DFT results

compound; space group; case; functional; remark; result; measured
A-type Pr2O3; P-3m1; on the r2SCAN structure; r2SCAN0; 4f levels left out; computed bandgap 6.20 eV; band gap 3.9 eV (single crystal, optical absorption edge)
CoSb3 skutterudite; -; using the r²SCAN-relaxed structure; r2SCANh; -; computed Eg (direct) 0.84 eV; band gap 0.2 eV (skutterudite, approximate)
gillespite I (BaFeSi4O10); -; -; PBE0; in its own antiferromagnetic order; magnetic moment per atom 0.00 μB per atom; -
FeSi-type RuGe; -; -; DFT-r2SCAN; -; ΔHf -0.27 eV per atom; -
α-NiS; -; -; LAK; -; average volume per atom 15.1 Å^3/atom; volume 13.71 Å³/atom (300 K, diffraction)
Er; P63/mmc; -; RPBE; -; average volume per atom 32.2 Å^3/atom; volume 30.64 Å³/atom (diffraction)
CaB3O3(OH)5·4H2O; P21/c; -; PBE0; -; computed Eg (direct) 7.59 eV; -
CsNbB2O6; Pmn21; on the r2SCAN structure; G0W0 from HSE06; -; computed bandgap 6.19 eV; -
RbSn2Br5; I4/mcm; -; rev-vdW-DF2; -; computed bandgap 2.28 eV; band gap 3.08 eV (powder, diffuse reflectance)
beta-RuP4; -; using the r²SCAN-relaxed structure; HSE06 with spin-orbit coupling; -; computed bandgap 1.92 eV; band gap 0.64 eV (h, triclinic, powder, 400 to 550 K, thermal gap, twice the resistivity activation energy, resistivity vs temperature)
K3Ta2AsSe11; Cc; after r2SCAN+rVV10 structural relaxation; HSE06 with spin-orbit coupling; -; computed bandgap 1.92 eV; -
Co3S4; Fd-3m; -; PBE+U; -; site-resolved spin magnetic moment of Co 2.28 μ_B; -
delafossite CuCrO2; -; -; BEEF-vdW; -; average volume per atom 11.3 Å^3/atom; volume 10.91 Å³/atom (diffraction)
brannerite-type MgV2O6; C2/m; -; HSEsol; it relaxed far from the starting structure; "lattice parameter along the a axis 9.739 Å; b lattice parameter 3.481 Å; lattice parameter c 6.876 Å; crystallographic angle β 99.70 degrees"; a = 9.296, b = 3.5, c = 6.741 Å (monoclinic brannerite-type, powder XRD, on the paper's own axes)
Yb; Fm-3m; -; revPBE; -; "longitudinal velocity of sound 2.10 km s⁻¹; transverse sound speed cT 1.26 km s⁻¹; ΘD 115 K"; "Yb (fcc, Fm-3m): longitudinal speed of sound 1820 m/s; Yb (α): Debye temperature 118 K (0 K, from elastic constants)"
B11 TiAg; P4/nmm; -; OFR2; -; "lattice parameter along the a axis 2.887 Å; lattice parameter c 8.048 Å"; a = 4.11 Å (tP4)